First-principles data

W₃Ta₂CN₄ (space group Amm2, #38) by DFT-PBEsol -> cell volume per atom 10 Å³/atom
ordered WSe₁.₅Te₀.₅ (space group P3m1, #156), -2% axial strain in the [112̄0] direction by optB88-vdW -> calculated direct band gap 1.075 eV
SnMgO2, sheet, +1.5% uniaxial strain along a shortest lattice vector by PBE+D3 (remark: doubtful) -> electron affinity χ 0.8 eV
Al₄AuPd (space group R3̄m, #166), pressure: 7.5 GPa by DFT-PBE -> volume strain ε_V -5.913 %
strontium dihydride (SrH₂) (space group Pnma, #62), fixed BaH₂ cell by DFT-PBEsol (remark: without LO-TO splitting) -> highest Γ-point phonon frequency 872 1/cm
bismuth sesquioxide (Bi₂O₃) (space group Fd3̄m, #227) by DFT (LDA) -> cell volume per atom 17 Å³/atom [experiment: Bi2O3 (P-421c): volume = 16.88 Å³/atom (diffraction)]
wurtzite Si₀.₅Ge₀.₅ (space group P6₃mc, #186) by GFN1-xTB (tight binding) -> B_0 76 GPa
Si6GeSn5 (space group P3m1) by PET-OMat-S+D3(BJ) (machine-learned potential) -> Hill-averaged shear modulus G_H 34.36 GPa, VRH Young's modulus 83.03 GPa, elastic modulus C11 94.52 GPa, elastic modulus C12 26.37 GPa, elastic modulus C13 15.20 GPa, elastic modulus C33 125.7 GPa
SnTi₂PbO₆ (space group Fm3̄m, #225) by PBE+U -> calculated E_g 1.8 eV
In₄AsPN₂ (space group P4̄2m, #111) by DFT (r2SCAN) (remark: doubtful: it includes the strain energy of another functional's geometry) -> ΔH_f 0.0 eV atom⁻¹
ordered Mg₀.₅Zn₀.₅Se (space group P3m1, #156), +2.25% axial strain in the [0001] direction by SevenNet-l3i5 (machine-learned potential) -> cell volume per atom 26 Å³/atom
zinc-blende aluminium arsenide (space group F4̄3m, #216), under +2.25% shear between [110] and [001] by GW (G0W0@PBE) -> calculated direct band gap 2.596 eV [experiment: unstrained AlAs (zincblende, F-43m): smallest direct gap = 3.14 eV (300 K, transmission)]
Ta5NbC2N4 (space group Cm), -1.5% uniaxial strain along [001] by PET-OMat-S (machine-learned potential) -> cell volume per atom 12 Å³/atom
Hg₅ZnP₂BiAs (space group Amm2, #38) by DFT-PBEsol (remark: doubtful) -> cell volume per atom 25 Å³/atom
Ga₆TeSe₂S₃, two-dimensional structure, -1.6% uniaxial strain along the shortest lattice vector by r2SCAN+D3(BJ) (remark: doubtful) -> E_vac − E_VBM 6.2 eV
Na3InF6 (space group Fm-3m) by DFT (LDA) (remark: without LO-TO splitting) -> highest Γ-point phonon frequency 576 1/cm